Crystal & Space group & System & lab value & Functional & Remark & Formation energy from the elements [eV atom⁻¹] \\
\hline
Sr6SnSiNF & F-43m & - & - & GGA-PBEsol & - & -1.11 \\
Al16 Ca3 Mg1 & Pm & - & - & SevenNet-l3i5 (machine-learned potential) & - & -0.09 \\
Zn3SnO & Pm-3m & - & - & HSE06 & - & -0.14 \\
Hf1 Sn2 Ti3 & P3m1 & - & - & rSCAN & doubtful: it includes the strain energy of another functional's geometry & -0.33 \\
CdBe3S3Se & Amm2 & - & - & GGA-PBEsol & - & -0.77 \\
β′-TiCu$_4$ & - & - & TiCu4 (Pnma): formation enthalpy = -27.65 kJ/mol (calorimetry) & BLYP & doubtful: it includes the strain energy of another functional's geometry & -0.06 \\
Rh2CuAl & P2/m & - & - & RPA@r2SCAN & - & -0.39 \\
beta-BaHfP$_2$O$_8$ & - & - & - & MACE-MPA-0+D3(BJ) (machine-learned potential) & - & -3.09 \\
C$_{10}$H$_{12}$N$_2$ & P$\bar{1}$ & - & - & r2SCAN+rVV10 & doubtful: it includes the strain energy of another functional's geometry & -0.11 \\
Br5 In2 K3 & I4/mmm & - & - & rSCAN & doubtful: it includes the strain energy of another functional's geometry & -1.55 \\
Mo1 Ru3 Si2 & P4/mmm & - & - & SevenNet-l3i5 (machine-learned potential) & - & -0.42 \\
Hg3 Mg5 S7 Se1 & P3m1 & - & - & r²SCAN & - & -1.08 \\
Al1 Ga1 In1 Sb3 & P1 & P1 configuration & - & HSE06 & doubtful: it includes the strain energy of another functional's geometry & 0.01 \\
InAl4N2As3 & R3m & - & - & LDA & doubtful: it includes the strain energy of another functional's geometry & -0.45 \\
B4Al3Sb4As3 & Imm2 & - & - & r²SCAN & - & 0.16 \\
Bi1 Br1 Se1 & P3m1 & - & - & vdW-DF3-opt2 & - & -0.68 \\
K2 Li2 O4 Rh1 & C2/m & - & - & SevenNet-l3i5 (machine-learned potential) & - & -1.37 \\
Cu2 Pb1 Te4 Zn1 & Aem2 & - & - & r²SCAN & - & -0.22 \\
Hg2 Se1 Te3 Zn2 & P$\bar{4}$m2 & - & - & HSE06 & - & -0.47 \\
C3 Hf4 Si1 & P6$_3$/mmc & - & - & r²SCAN & - & -1.06 \\
Pt4Cd2InGa & P4/mmm & - & - & PET-MAD-S 1.6 (machine-learned potential) & - & -0.49 \\
As2 Au1 Cu1 O2 Se2 & P$\bar{4}$m2 & - & - & HSE06 & doubtful: it includes the strain energy of another functional's geometry & -0.19 \\
Co3 Fe1 N1 & Pm$\bar{3}$m & - & - & HSE06 & doubtful: it includes the strain energy of another functional's geometry & -0.07 \\
La1 O6 Pt1 Sb1 & P$\bar{3}$1c & - & - & HSE06 & - & -1.88 \\